Simulation summary

| Compound | Symmetry | Case | Method | Remark | Result | measured |
|---|---|---|---|---|---|---|
| corundum-type Mg4Nb2O9 | - | - | r2SCAN0 | - | a-axis length 5.126 angstrom; lattice parameter c 13.922 angstrom | a = 5.171 Å (Nb2Mn4O9 type) |
| orthorhombic CsSc(SeO3)2 | Pnma | geometry optimized with r2SCAN | B3LYP | it relaxed far from the starting structure | calculated bandgap energy 6.20 eV | optical gap = 5.2 eV (298 K, UV-vis diffuse reflectance) |
| monoclinic CoPS3 | C2/m | - | optB86b-vdW | - | calculated bandgap energy 0.00 eV | - |
| rhombohedral MnPSe3 | R-3 | using the r2SCAN-rVV10 relaxed structure | HSE06 | - | calculated bandgap energy 2.43 eV | band gap = 2.5 eV |
| cubic Sr(NO3)2 | Pa-3 | - | vdW-DF3-opt2 | - | bulk elastic modulus 38 GPa | bulk modulus = 33.7 GPa (at 293 K) |
| rock salt NaH | - | - | r2SCAN | - | a-axis length 4.794 angstrom | a = 4.89 Å (rock salt) |
| orthorhombic Rb(H2SeO3)(HSeO3) | P2_12_12_1 | - | rVV10 | - | formation enthalpy -1.11 eV per atom | - |
| cubic GaNb4S8 | F-43m | - | optB86b-vdW | - | net magnetization 0.00 μ_B/atom | - |
| spinel CdIn2O4 | Fd-3m | - | revPBE+D3 | - | mean atomic volume 14.2 Å^3/atom | volume = 13.75 Å³/atom (diffraction) |
| monoclinic K2SiO3 | P2_1/c | - | BLYP | it relaxed far from the starting structure | a-axis length 6.367 angstrom; cell length b 13.591 angstrom; lattice parameter c 16.132 angstrom; β angle 108.71 degrees | - |
| AlSb | F-43m | - | vdW-DF3-opt2 | - | zone-center transverse-optic mode frequency ω_TO 308 cm⁻¹ | zone-centre TO phonon = 319 cm⁻¹ (zincblende) |
| triclinic AgBiP2S6 | P-1 | - | PBE+D3 | - | calculated bandgap energy 1.12 eV | band gap = 1.7 eV (powder, 295 K, diffuse reflectance) |
| trigonal Pd2In3 | P-3m1 | - | HSE06 | - | formation enthalpy -0.64 eV per atom | formation enthalpy = -276.2 kJ/mol (powder, 320 K, liquid-tin solution calorimetry) |
| monoclinic CuHg(SeO3)2 | P2_1/c | - | SCAN | - | calculated bandgap energy 1.90 eV | - |
| tephroite (Mn2SiO4) | - | - | RPBE | - | C33 51.5 GPa; C44 21.0 GPa; C66 31.8 GPa | - |
| cubic ZrIr | Pm-3m | - | PET-OMATPES (a learned potential that was trained on r2SCAN), at its own relaxed structure and not DFT's | - | formation enthalpy -0.87 eV per atom | - |
| cubic NiO | Fm-3m | - | AM05 | - | shear modulus (isotropic average) 72.2 GPa; polycrystalline elastic modulus E 195 GPa; Poisson's ratio of a randomly oriented polycrystal 0.352; C11 381 GPa; C12 139 GPa; C13 139 GPa | shear modulus = 84 GPa (298 K, fully dense), Young's modulus = 220 GPa (298 K, fully dense), Poisson's ratio = 0.28 (single crystal, 298 K), C11 = 270 GPa, C12 = 125 GPa (298 K, ultrasonic) |
| LiCuVO4 | Imma | - | HSEsol | - | mean atomic volume 9.9 Å^3/atom | volume = 10.26 Å³/atom (diffraction) |
| tetragonal Sr2CuO2Br2 | I4/mmm | - | HSE06+D3 | in its own antiferromagnetic order | net magnetization 0.00 μ_B/atom | - |
| orthorhombic Sb2Se3 | - | using the r2SCAN-rVV10 relaxed structure | CAM-B3LYP | - | calculated smallest valence-to-conduction band separation at the same k-point 3.64 eV | smallest direct gap = 1.17 eV (orthorhombic, 298 K) |
| α-Bi2O2(SeO3) | Aem2 | - | HSE06+D3 | - | calculated smallest valence-to-conduction band separation at the same k-point 4.13 eV | - |
| pyrite-type OsS2 | Pa-3 | - | PBE0 | - | a-axis length 5.606 angstrom | a = 5.62 Å (erlichmanite (pyrite type), synthetic) |
| alpha-VIr | - | - | r2SCAN | - | spin moment of vanadium 0.30 Bohr magnetons | - |
| NbBr5 | P-1 | - | HSEsol | - | calculated bandgap energy 2.57 eV | NbBr5 (phase not stated): band gap = 2.0 eV |